[DFT-LDA] CaOF in C2/m: electron effective mass = 1.15 m_e
[PBEsol+U+D3(BJ)] KNa₂AsO₄ in I4̄2m (remark: doubtful): hole mass (harmonic mean over directions) = 4.128 m_e
[AM05] CrSn₁₂ in Im3̄: density of states within about 0.4 eV of the Fermi level = 0.555 states/eV per atom, spin polarisation near the Fermi level = 2.96 %, largest spin moment on one atom = 3.383 μB
[DFT-LDA] Hf₄SnSe₈Te₂ in P3m1: density of states within about 0.4 eV of the Fermi level = 0.155 states/eV per atom
[GFN1-xTB (tight binding)] hexagonal diamond Si in P63/mmc, +2.25% shear strain between [11-20] and [0001] (remark: doubtful): electron effective mass = 0.34 m_e [measured: unstrained Si (phase not stated): electron mass 0.19 m_e (lowest value of the anisotropic mass)]
[GGA-PBEsol] La₃In₃Si in Imm2: volume = 28.6 Å³/atom
[MS1] Ta₄N₅ in I4/m, under biaxial strain of -3% in the (100) plane: calculated band gap = 0.00 eV
[GGA-PBEsol] TiRuAl5 in P4/mmm, -2% biaxial strain in the (001) plane: volume = 15.5 Å³/atom
[HSE06+D3] LaClAt₂ in R3m: electron effective mass = 0.70 m_e
[GGA-PBEsol] wurtzite GaP in P63mc, at 6 GPa: volume = 18.9 Å³/atom [measured: GaP (F-43m) at ambient pressure: volume 20.24 Å³/atom (diffraction)]
[r2SCAN meta-GGA] Sc₆ZnAl₅ in Cmmm: calculated band gap = 0.00 eV
[rev-vdW-DF2] RuO₄ in C2/c, under biaxial strain of +2% in the (001) plane: volume = 15.8 Å³/atom